Simulation summary

Within HSE06 hybrid DFT, B1 silver monobromide is found to have a calculated minimum direct band gap of 4.007 eV. When AgBr (phase not stated) is measured, the smallest direct gap is 4.44 eV (4.2 K, exciton peak plus binding energy, optical absorption).
plumbous oxide [Pmn2$_{1}$] was studied in r2SCAN+rVV10, where its calculated minimum direct band gap equals 2.245 eV. Experimentally, PbO (P4/nmm) has a smallest direct gap of 2.84 eV (300 K, optical absorption).